Calculated properties

formula  symmetry  case  lab value  theory  remark  theoretical band gap [eV]
Ag4WO5  I4/m  +1% biaxial strain in the (001) plane  -  LDA  -  0.00
tetragonal ditungsten boride  I4/mcm  -  band gap = 0 eV (a metal, no gap)  MS-PBEl  -  0.00
orthorhombic Au₂InBi  Pmmm  -  -  PBEsol  -  0.00
Ir2CoNiAl4  P4mm  -  -  PBEsol+SOC  -  0.00
tetragonal Ba₂PdF₆  I4/mmm  -  -  PBEsol+DMFT  -  3.38
rhombohedral MgGa₂HfO₆  R3  -  -  LDA  -  3.58
Sr2PtCoSi2  P-4m2  -0.8% biaxial strain in the (001) plane  -  HSE06  -  0.00
orthorhombic La₂Co₄SiGeN₂  Amm2  spins ferromagnetic  -  HSE06  -  0.00
monoclinic bismuth diselenide  C2/m  -  -  HSE06+D3  -  1.33
CsIn3  I-4m2  -0.5% uniaxial strain along [001]  -  HSE06  -  0.23
rhombohedral Ba₂ZnSO₆  R-3m  -  -  r2SCAN  -  2.16
monoclinic InSc₃STe₅  Cm  -  -  DD-r²SCANH  -  0.88
HfCrRuAl  F-43m  +2.4% biaxial strain in the (111) plane, other dimensions held  -  rSCAN  -  0.00
trigonal NbPb₂S₅Se  P3m1  on the lattice of NbSn2S5Se  -  HSE06  -  0.00
rhombohedral Sc₄RuNi₂Zn  R-3m  -  -  HSE06  -  0.00
trigonal ZrPt₃Se₅Te₃  P3m1  +2.25% shear strain between [11-20] and [1-100]  -  HSE06  -  0.00
monoclinic AgZnPS₂O₂  C2  -  -  HSE06  -  3.27
monoclinic CdHgZn₂Te₄  Pm  -2.4% biaxial strain in the (001) plane  -  HSE06  -  1.29
Cd2Mn2SSe3  P1  -  -  CAM-B3LYP  -  4.98
rhombohedral WTi₂Mo₂C₅  R3m  -3.6% biaxial strain in the (0001) plane  -  LDA  -  0.00
tetragonal ordered CaSe₀.₈Te₀.₂  I4/m  -  -  r2SCAN  -  2.37
triclinic Si₂₄H₅₆BiI₉N₄  P-1  -  -  HSE06  -  3.03
CrRuP  Pnma  at 7.5 GPa  -  PBEsol  -  0.00
tetragonal SrMg₂Hg₂  I4/mmm  -  -  HSE06  -  0.00
triclinic PdO₂F₅  P1  -  -  PBEsol+DMFT  -  0.00
trigonal Sn₂GeTe₆  P-3m1  -  -  vdW-DF3-opt1  -  0.00
antiperovskite Sc₃InN  -  +1% uniaxial strain along [001]  -  AM05  -  0.00
C12H12N2O2  P-1  at 3 GPa  -  r²SCAN+rVV10  -  1.20
triclinic C₄N₅S₃  P-1  at 4 GPa  -  HSE12s  -  0.00
orthorhombic Rb₄K₈SbAsBi₂  Imm2  -  -  PBEsol  -  0.00
rutile MgF2  P42/mnm  +3% biaxial strain in the (110) plane  unstrained MgF2 (P42/mnm): band gap = 12.4 eV (reflectance)  QSGW  -  13.45
orthorhombic La₆GeAs₂  Amm2  -  -  PBEsol  doubtful: it relaxed to a cell whose proportions differ from the given one's by over 8%  0.00